formula & symmetry & case & lab value & functional & remark & result \\
\hline
Mg3Y3CuZn2 & P-62m & (10-10) surface, 6.4 Å film & - & AM05 & - & density of states within about 0.2 eV of the Fermi level 1.154 states/eV per atom \\
hafnium tantalum vanadium carbide (HfTa2VC3) & No. 160 & neutral Ta vacancy defect (Va_Ta) (site 1 of 2), 28-atom cell, from the pure elements & - & PBEsol & - & formation energy 4.6 eV \\
InGa5Te3Se3 & No. 8 & - & - & r2SCAN+D3(BJ) & - & formation energy -0.5 eV per atom \\
barium palladium indium germanide (BaPd2InGe) & No. 129 & (100)-oriented surface, 6.7 Å film & - & PBEsol & - & surface energy 0.8 J/m² \\
Au-Ag-Zn compound Au2AgZn4 & No. 166 & (0001)-oriented surface, 6.9 Å film & - & HSE06 & doubtful & work function 4.0 eV \\
gadolinium vanadium oxide (GdVO4) & No. 141 & - & a = 7.19, c = 6.33 Å (diffraction), density 5.47 g/cm³ (single crystal) & PBEsol & - & lattice constant a 7.187 Å; lattice constant c 6.293 Å; density 5.562 g/cm³; mean distance to the nearest neighbour 1.811 Å; shortest distance between two atoms 1.708 Å \\
magnesium hafnium arsenide (MgHfAs2) & No. 160 & (11-20)-oriented surface, 3.8 Å film & - & HSE06 & doubtful: it includes the strain energy of another functional's geometry & surface energy 0.7 J/m² \\
Zr-Pt-Ag compound ZrPt6Ag & No. 123 & - & - & PET-OMat-S (machine-learned potential) & - & elastic constant C44 98.69 GPa; Poisson's ratio (Hill average) 0.341 \\